Simulation summary

PBEsol run on trigonal Ca3Mg2Cu2As4 (P-3m1) finished: G_Hill = 43.37 GPa, Hill-averaged Young's modulus = 105.6 GPa, elastic constant C11 = 140.9 GPa, elastic constant C12 = 44.49 GPa, elastic constant C13 = 30.06 GPa
SevenNet-l3i5 (machine-learned potential) run on Cs2N3I (P4/mbm) finished: G_Hill = 6.36 GPa, Hill-averaged Young's modulus = 16.51 GPa, elastic constant C11 = 23.20 GPa, elastic constant C12 = 11.41 GPa, elastic constant C13 = 7.68 GPa, elastic constant C33 = 22.87 GPa
PET-OMat-S (machine-learned potential) run on trigonal Sr3YAl8 (P3m1) finished: G_Hill = 42.21 GPa, Hill-averaged Young's modulus = 100.6 GPa, elastic constant C11 = 114.9 GPa, elastic constant C12 = 24.61 GPa, elastic constant C13 = 25.51 GPa, elastic constant C33 = 109.0 GPa
MACE-MPA-0 (machine-learned potential) run on Li4Mg2ZnCdAs4 (I-42m) finished: G_Hill = 31.09 GPa, Hill-averaged Young's modulus = 78.60 GPa, highest Γ-point phonon frequency of the simulation cell = 338.9 1/cm, Li2MgZnAs2–Li2MgCdAs2 mixing energy (P-4m2 endmembers as reference) = -0.413 meV/atom, Voigt-Reuss-Hill Poisson ratio ν_VRH = 0.264, longitudinal sound velocity vl (polycrystalline) = 5.004 km s⁻¹
PET-OMAD-S (machine-learned potential) run on monoclinic Mo2SnPbO8 (P21) finished: G_Hill = 14.86 GPa, Hill-averaged Young's modulus = 35.06 GPa, highest Γ-point phonon frequency of the simulation cell = 905.9 1/cm, MoSnO4–MoPbO4 mixing energy (P213 endmembers as reference) = -0.729 meV/atom, Voigt-Reuss-Hill Poisson ratio ν_VRH = 0.179, longitudinal sound velocity vl (polycrystalline) = 2.635 km s⁻¹
PET-OMAD-S (machine-learned potential) run on tetragonal ScTiV2P2 (I4mm) finished: G_Hill = 72.28 GPa, Hill-averaged Young's modulus = 187.5 GPa, elastic constant C11 = 200.4 GPa, elastic constant C12 = 164.6 GPa, elastic constant C13 = 87.83 GPa, elastic constant C33 = 306.2 GPa
EAM (force field) run on tetragonal W2Ni (I4/mcm) finished: G_Hill = 152.7 GPa, Hill-averaged Young's modulus = 390.3 GPa, elastic constant C11 = 498.0 GPa, elastic constant C12 = 228.7 GPa, elastic constant C13 = 193.3 GPa, elastic constant C33 = 428.5 GPa
PBEsol run on rhombohedral Pb6SnTe7 (R-3m) finished: G_Hill = 27.84 GPa, Hill-averaged Young's modulus = 69.26 GPa, elastic constant C11 = 80.90 GPa, elastic constant C12 = 19.39 GPa, elastic constant C13 = 34.99 GPa
PBEsol run on tetragonal YAgF4 (P4/mmm) finished: G_Hill = 29.33 GPa, Hill-averaged Young's modulus = 79.16 GPa, elastic constant C11 = 154.4 GPa, elastic constant C12 = 75.78 GPa, elastic constant C13 = 53.66 GPa
PBEsol run on tetragonal WRu5Si4 (P4/mmm) finished: G_Hill = 124.0 GPa, Hill-averaged Young's modulus = 325.7 GPa, elastic constant C11 = 544.8 GPa, elastic constant C12 = 146.8 GPa, elastic constant C13 = 185.0 GPa, elastic constant C33 = 489.7 GPa
MACE-MPA-0 (machine-learned potential) run on YAlO2S (P4mm) finished: G_Hill = 71.01 GPa, Hill-averaged Young's modulus = 179.1 GPa, elastic constant C11 = 249.7 GPa, elastic constant C12 = 102.5 GPa, elastic constant C13 = 62.89 GPa, elastic constant C33 = 190.2 GPa
PET-OMAD-S (machine-learned potential) run on orthorhombic Cs2PdS2 (Immm) finished: G_Hill = 16.82 GPa, Hill-averaged Young's modulus = 43.31 GPa, Voigt-Reuss-Hill Poisson ratio ν_VRH = 0.288, longitudinal sound velocity vl (polycrystalline) = 3.297 km s⁻¹, S-wave velocity of the polycrystalline material = 1.799 km s⁻¹, Debye temperature (elastic) = 197.0 K
SevenNet-l3i5 (machine-learned potential) run on Ti4C2GeZn (P-6m2) finished: G_Hill = 69.25 GPa, Hill-averaged Young's modulus = 177.0 GPa, elastic constant C11 = 231.4 GPa, elastic constant C12 = 89.43 GPa, elastic constant C13 = 83.12 GPa, elastic constant C33 = 221.3 GPa
PET-MAD-S 1.6 (machine-learned potential) run on orthorhombic Mo2WSi6 (C222) finished: G_Hill = 139.2 GPa, Hill-averaged Young's modulus = 334.6 GPa, Voigt-Reuss-Hill Poisson ratio ν_VRH = 0.202, longitudinal sound velocity vl (polycrystalline) = 7.014 km s⁻¹, S-wave velocity of the polycrystalline material = 4.288 km s⁻¹, Debye temperature (elastic) = 595.6 K
MACE-MPA-0 (machine-learned potential) run on monoclinic Cd2ZnSeSTe (C2) finished: G_Hill = 16.20 GPa, Hill-averaged Young's modulus = 43.32 GPa, highest Γ-point phonon frequency of the simulation cell = 254.8 1/cm, Cd2ZnS2Te–Cd2ZnSe2Te mixing energy (Imm2 endmembers as reference) = -0.317 meV/atom, Voigt-Reuss-Hill Poisson ratio ν_VRH = 0.337, longitudinal sound velocity vl (polycrystalline) = 3.592 km s⁻¹
PBEsol run on alpha-lithia finished: G_Hill = 71.20 GPa, Hill-averaged Young's modulus = 166.3 GPa, elastic constant C11 = 209.5 GPa, elastic constant C12 = 20.36 GPa, elastic constant C44 = 58.82 GPa, Voigt-Reuss-Hill Poisson ratio ν_VRH = 0.168; vs expt.: Young's modulus 140 GPa (ceramic), C11 202 GPa (300 K, inelastic neutron scattering), C12 21.5 GPa (300 K, inelastic neutron scattering), C44 67 GPa
PET-OMat-S (machine-learned potential) run on Ga5PAs2Sb2 (Imm2) finished: G_Hill = 35.51 GPa, Hill-averaged Young's modulus = 87.47 GPa, Voigt-Reuss-Hill Poisson ratio ν_VRH = 0.232, empirically predicted hardness HV = 5.362 GPa, longitudinal sound velocity vl (polycrystalline) = 4.495 km s⁻¹, S-wave velocity of the polycrystalline material = 2.657 km s⁻¹
PBEsol run on monoclinic Cs2ThSnS4 (P2/m) finished: G_Hill = 21.21 GPa, Hill-averaged Young's modulus = 54.08 GPa, Voigt-Reuss-Hill Poisson ratio ν_VRH = 0.275, longitudinal sound velocity vl (polycrystalline) = 3.669 km s⁻¹, S-wave velocity of the polycrystalline material = 2.045 km s⁻¹
MACE-MPA-0 (machine-learned potential) run on tetragonal Cu2In2SnSb (P-4m2) finished: G_Hill = 13.03 GPa, Hill-averaged Young's modulus = 36.20 GPa, elastic constant C11 = 71.77 GPa, elastic constant C12 = 55.08 GPa, elastic constant C13 = 40.66 GPa, elastic constant C33 = 76.76 GPa
PET-OMAD-S+D3(BJ) (machine-learned potential) run on tetragonal RbKSe (P42/mmc) finished: G_Hill = 6.32 GPa, Hill-averaged Young's modulus = 17.18 GPa, elastic constant C11 = 28.44 GPa, elastic constant C12 = 16.70 GPa, elastic constant C13 = 15.52 GPa, elastic constant C33 = 30.03 GPa
PET-OMAD-S (machine-learned potential) run on tetragonal IrCuZnSn (I-4m2) finished: G_Hill = 45.66 GPa, Hill-averaged Young's modulus = 125.2 GPa, elastic constant C11 = 196.5 GPa, elastic constant C12 = 137.4 GPa, elastic constant C13 = 141.1 GPa, elastic constant C33 = 229.3 GPa
PET-MAD-S 1.6+D3(BJ) (machine-learned potential) run on trigonal NaGeSb (P3m1) finished: G_Hill = 18.75 GPa, Hill-averaged Young's modulus = 47.08 GPa, elastic constant C11 = 76.57 GPa, elastic constant C12 = 20.71 GPa, elastic constant C13 = 20.14 GPa, elastic constant C33 = 34.72 GPa
PET-OMat-S (machine-learned potential) run on BaSnTe (P-6m2) finished: G_Hill = 7.88 GPa, Hill-averaged Young's modulus = 21.58 GPa, elastic constant C11 = 48.27 GPa, elastic constant C12 = 39.25 GPa, elastic constant C13 = 15.80 GPa, elastic constant C33 = 30.59 GPa
Stillinger-Weber (force field) run on rhombohedral Hg5S4Te (R3m) finished: G_Hill = 20.13 GPa, Hill-averaged Young's modulus = 54.48 GPa, elastic constant C11 = 88.17 GPa, elastic constant C12 = 49.44 GPa, elastic constant C13 = 46.15 GPa, elastic constant C33 = 96.60 GPa
PET-MAD-S 1.6 (machine-learned potential) run on In4AlAs4Sb (R3m) finished: G_Hill = 25.04 GPa, Hill-averaged Young's modulus = 65.20 GPa, elastic constant C11 = 91.71 GPa, elastic constant C12 = 37.68 GPa, elastic constant C13 = 32.91 GPa, elastic constant C33 = 104.0 GPa
PET-OMat-S (machine-learned potential) run on tetragonal Mg8In (I4/mmm) finished: G_Hill = 14.54 GPa, Hill-averaged Young's modulus = 38.36 GPa, elastic constant C11 = 56.27 GPa, elastic constant C12 = 23.11 GPa, elastic constant C13 = 27.03 GPa, elastic constant C33 = 51.37 GPa
PET-MAD-S 1.6 (machine-learned potential) run on rhombohedral NaBa2TlI6 (R3) finished: G_Hill = 2.35 GPa, Hill-averaged Young's modulus = 6.65 GPa, elastic constant C11 = 15.76 GPa, elastic constant C12 = 13.33 GPa, elastic constant C13 = 11.70 GPa, elastic constant C33 = 16.04 GPa
LDA run on tetragonal RbLiSe (P4/nmm) finished: G_Hill = 14.19 GPa, Hill-averaged Young's modulus = 36.27 GPa, elastic constant C11 = 53.81 GPa, elastic constant C12 = 11.59 GPa, elastic constant C13 = 18.10 GPa
MACE-MPA-0 (machine-learned potential) run on orthorhombic VW3CN3 (Amm2) finished: G_Hill = 171.6 GPa, Hill-averaged Young's modulus = 449.6 GPa, Voigt-Reuss-Hill Poisson ratio ν_VRH = 0.310, longitudinal sound velocity vl (polycrystalline) = 6.673 km s⁻¹, S-wave velocity of the polycrystalline material = 3.502 km s⁻¹, Debye temperature (elastic) = 546.0 K
PET-MAD-S 1.6 (machine-learned potential) run on orthorhombic Mg4Sc4ZnCu (Cmmm) finished: G_Hill = 29.09 GPa, Hill-averaged Young's modulus = 73.39 GPa, highest Γ-point phonon frequency of the simulation cell = 264.5 1/cm, Mg2Sc2Cu–Mg2Sc2Zn mixing energy (I4/mmm endmembers as reference) = 2.672 meV/atom, Voigt-Reuss-Hill Poisson ratio ν_VRH = 0.262, longitudinal sound velocity vl (polycrystalline) = 5.296 km s⁻¹
MACE-MPA-0 (machine-learned potential) run on tetragonal HfTa2CN2 (I4mm) finished: G_Hill = 140.8 GPa, Hill-averaged Young's modulus = 368.8 GPa, elastic constant C11 = 551.1 GPa, elastic constant C12 = 309.3 GPa, elastic constant C13 = 187.1 GPa, elastic constant C33 = 477.6 GPa
PET-OMat-S (machine-learned potential) run on tetragonal Zr2Pd2AlSb (I-42d) finished: G_Hill = 55.74 GPa, Hill-averaged Young's modulus = 144.3 GPa, elastic constant C11 = 183.7 GPa, elastic constant C12 = 85.81 GPa, elastic constant C13 = 83.26 GPa, elastic constant C33 = 179.6 GPa